Simulation summary

Within revPBE, Zn₂Ga₂O₅ (zinc gallium oxide) (P6₃/mmc) (in the Zn₂In₂O₅ lattice) is found to have a harmonic mean of the directional hole effective masses of 2.646 m_e.
delafossite CuInO₂ (R3̄m) (+1.6% equibiaxial strain in (101̄0)) was studied in GGA-PBE, where its E_strained − E_unstrained equals 5.204 meV/atom and its mean biaxial stress (tension positive) equals 3.745 GPa.
Within GFN1-xTB (tight binding), IrNi3Si4 (Pm) (-0.75% biaxial strain in the (010) plane) (remark: doubtful: it relaxed to a cell whose proportions differ from the given one's by over 8%) is found to have a V/N of 14.2 A^3/atom.
Within GGA-PBEsol, AgO (silver oxide) (P4₂/mmc) is found to have a wavenumber of the lowest-lying optical phonon at the Brillouin zone centre (negative if imaginary) of 112.9 cm⁻¹.
FeRhPtAl (Pmmm) (+3% uniaxial strain along [010]) was studied in LDA, where its near-Fermi-level density of states (DOS, window half-width ≈ 0.2 eV) equals 1.003 states/eV per atom, its average Fermi velocity equals 2.497 10⁵ m/s, its spin polarization near the Fermi level equals -76.43 % and its maximum atom-resolved spin moment equals 2.855 Bohr magnetons.
Pb₂SSe (P4/mmm) (uniaxial strain ε = +2% along [001]) was studied in TPSS (remark: without LO-TO splitting), where its highest Γ-point phonon frequency equals 87 cm⁻¹.
Fe4Co2PtNi (C2/m) (+1% biaxial strain in the (001) plane) was studied in PET-OMat-S (machine-learned potential), where its V/N equals 12.2 A^3/atom.
Within r²SCAN, ZrVC₂ (zirconium vanadium carbide) (C2/m) (+1.6% strain along [100], no Poisson relaxation) is found to have a calculated band gap of 0.00 eV.
tetragonal PbTiO3 (P4mm) (at 8 GPa) was studied in HSE, where its calculated smallest direct gap equals 3.132 eV.
Within LDA, MoAsF (R3m) (uniaxial strain ε = +1.5% along [11̄00]) is found to have a V/N of 15.4 A^3/atom.
Na3RbF4 (Imma) (Imma order with 50% unlike pairs) was studied in PBE+D3, where its electron band mass equals 1.05 m_e.
Within GGA-PBE, a two-dimensional structure of InAsSTe₂ is found to have an E_f of -0.06 eV atom⁻¹.
GeSi₂C₂ (Imm2) was studied in rev-vdW-DF2, where its V/N equals 13.6 A^3/atom.
Within r²SCAN, GeTiO₄ (P6₃mc) (remark: without LO-TO splitting) is found to have a highest Γ-point phonon frequency of 1053 cm⁻¹.
CdZnO₂ (cadmium zinc oxide) (P3m1) was studied in HSE, where its calculated band gap equals 1.43 eV.
TaPbSe₂ (tantalum lead selenide) (P6̄m2) was studied in LDA, where its near-Fermi-level density of states (DOS, window half-width ≈ 0.2 eV) equals 0.439 states/eV per atom and its average Fermi velocity equals 4.885 10⁵ m/s.
Within MACE-MPA-0 (machine-learned potential), Cs₆OI₄ (R3̄c) (remark: without LO-TO splitting) is found to have a highest Γ-point phonon frequency of 191 cm⁻¹.
Within PET-OMAD-S+D3(BJ) (machine-learned potential), KMgScN₂ (potassium magnesium scandium nitride) (P4̄m2) is found to have a V/N of 18.1 A^3/atom.
AlB₄N₄P (R3m) was studied in GGA-PBE, where its a equals 2.823 Å, its c equals 34.86 Å, its volumetric mass density equals 3.255 g/cm^3 and its avg. NN distance rNN equals 1.634 Å.
In2Si2O7 (C2/m) (at 3 GPa) was studied in GGA-PBEsol, where its V/N equals 11.8 A^3/atom. When In2Si2O7 (C2/m) at ambient pressure is measured, the volume is 11.89 Å³/atom (300 K, diffraction).
Sr₂ZrHfO₆ (strontium zirconium hafnium oxide) (P4mm) was studied in GGA-PBE, where its relative energy vs. the P4/mmm polymorph equals -1.08 meV/atom.
La₄BiSb₃ (lanthanum bismuth antimonide) (Pm3̄m) (uniaxial strain ε = -1.5% along [001]) was studied in r²SCAN, where its volumetric mass density equals 6.645 g/cm^3, its avg. NN distance rNN equals 3.244 Å, its distance from bismuth to the closest atom in its first coordination shell equals 3.244 Å, its maximum first-shell Bi–neighbour separation r_max equals 3.299 Å and its average strain perpendicular to the loading direction equals 0.174 %.
NaCu3O2 (R-3m) was studied in vdW-DF, where its V/N equals 15.8 A^3/atom.
Within SevenNet-0 (machine-learned potential), Ti₃CoPd₂Ge₃ (titanium cobalt palladium germanide) (Amm2) is found to have a V/N of 15.2 A^3/atom.
Mg5LaY4 (P4/mmm) was studied in PET-OMAD-S (machine-learned potential), where its c44 equals 37.27 GPa.
Within GFN1-xTB (tight binding), Si3CGe2 (Cm) (+1% biaxial strain in the (010) plane) is found to have a V/N of 18.7 A^3/atom.
Within CHGNet 0.3.0 (machine-learned potential), MgS (magnesium sulfide) (P6₃mc) (at p = 4.5 GPa) is found to have a V/N of 21.4 A^3/atom. When MgS (Fm-3m) at ambient pressure is measured, the volume is 17.61 Å³/atom (diffraction).
Na₂TaNbO₆ (sodium tantalum niobium oxide) (Fm3̄m) (at p = 12 GPa) was studied in r²SCAN, where its enthalpy relative to the Pmm2 phase equals 2.56 meV/atom.
Within PET-MAD-S 1.6 (machine-learned potential), Nb₃AsP₂ (Cm) is found to have a VRH shear modulus G of 97.33 GPa and a VRH Young's modulus of 243.9 GPa.
anatase-type ZrO₂ (I4₁/amd) (-3% equibiaxial strain in (110)) was studied in rigid-ion Morse (force field), where its E_strained − E_unstrained equals 17.29 meV/atom and its mean biaxial stress (tension positive) equals -6.568 GPa.
Within GGA-PBEsol, MnFeCo4Ni2 (P3m1) is found to have an a of 2.453 Å, a c of 15.95 Å, a volumetric mass density of 9.267 g/cm^3, an avg. NN distance rNN of 2.419 Å, a distance from manganese to the closest atom in its first coordination shell of 2.371 Å and a maximum first-shell Mn–neighbour separation r_max of 2.453 Å.
Cd5SeTe4 (I4/mmm) was studied in GGA-PBEsol, where its V/N equals 26.1 A^3/atom.